Formula & Space group & Case & measured & Method & V/N [Å^3/atom] \\
\hline
MoNbTa$_{2}$P$_{4}$ & P3m1, no. 156 & - & - & r2SCAN & 15.5 \\
CuRuCaSi$_{2}$ & I$\bar{4}$m2, no. 119 & - & - & MACE-MPA-0 (machine-learned potential) & 16.6 \\
In2Si2O7 & P21/c & - & In2Si2O7 (C2/m): volume = 11.89 Å³/atom (300 K, diffraction) & HSE06 & 11.9 \\
TiRu$_{2}$HfO$_{8}$ & Cmm2, no. 35 & - & - & PET-OMAD-S (machine-learned potential) & 10.9 \\
HgZnPd$_{4}$Ca$_{4}$ & C2/m, no. 12 & - & - & SOGGA & 21.2 \\
MgBaSi$_{3}$ & I$\bar{4}$m2, no. 119 & - & - & r2SCAN & 22.5 \\
scheelite ZrGeO$_{4}$ & - & +1.6% biaxial strain in the (100) plane & unstrained ZrGeO4 (I41/a): volume = 10.41 Å³/atom (diffraction) & rigid-ion Morse (force field) & 10.8 \\
KBr2 & C2/m & +3% biaxial strain in the (100) plane & - & HSE06 & 43.4 \\
InGa3AsSb3 & P3m1 & - & - & HSE06 & 28.9 \\
ZnSiO$_{3}$ & P$\bar{1}$, no. 2 & - & ZnSiO3 (C2/c): volume = 11.05 Å³/atom (diffraction) & HISS & 12.5 \\
CaZn3O4 & R-3m & - & - & rigid-ion Morse (force field) & 10.1 \\
Ba3Sn2O7 & Cmmm & - & - & r2SCAN & 15.7 \\
CuZrTi$_{4}$ & P4/mmm, no. 123 & - & - & PBEsol & 16.7 \\
Pb4SnS3Se2 & Imm2 & - & - & HSE06 & 27.3 \\
Hf$_{3}$SeS & Cmcm, no. 63 & - & - & r2SCAN & 20.7 \\
GaZn$_{2}$AuY & I$\bar{4}$m2, no. 119 & - & - & PBEsol & 18.1 \\
Nb$_{2}$HfSi$_{2}$C$_{5}$ & R3m, no. 160 & - & - & r2SCAN & 13.0 \\
Ru2Rh4In5Ga & I4mm & +1% uniaxial strain along [110] & - & r2SCAN+rVV10 & 15.8 \\
Ge$_{8}$SSe$_{3}$Te$_{4}$ & R$\bar{3}$m, no. 166 & - & - & rev-vdW-DF2 & 25.2 \\
Al$_{3}$Au$_{2}$PtTi$_{2}$Hf & Amm2, no. 38 & - & - & HSE06 & 16.9 \\
TiSiC2 & Pmn21 & - & - & BEEF-vdW & 11.8 \\
ZnMgLi$_{2}$Sb$_{2}$ & P$\bar{4}$m2, no. 115 & - & - & r2SCAN & 22.8 \\
Sn2F3Br & Cmcm & - & - & LDA & 19.4 \\
CaO$_{2}$ & C2/c, no. 15 & - & - & LDA & 12.0 \\